Sc2Nb2AuCu (space group Cm), -1.5% biaxial strain in the (001) plane / GGA-PBEsol / unit cell dimension a 10.97 Å / b-axis lattice constant 2.963 Å / unit cell dimension c 6.635 Å / crystallographic density Dx 8.469 g/cm³ / avg. NN distance rNN 2.703 Å / minimum first-shell coordination distance d_min of Au 2.798 Å
silica (space group C2, no. 5) / revPBE / computed electronic band gap 6.57 eV; vs experiment: SiO2 (amorphous, fused silica): band gap 8.9 eV
thorium diantimonide (space group P4/nmm, no. 129) / r²SCAN / volume 29.8 Å³ per atom; vs experiment: volume 28.97 Å³/atom (diffraction)
AsFHg2 (space group R-3m, no. 166), at a pressure of 10 GPa / GGA-PBE / near-Fermi-level density of states (DOS, window half-width ≈ 0.2 eV) 0.248 states/eV per atom / ⟨vF⟩ 6.907 10⁵ m/s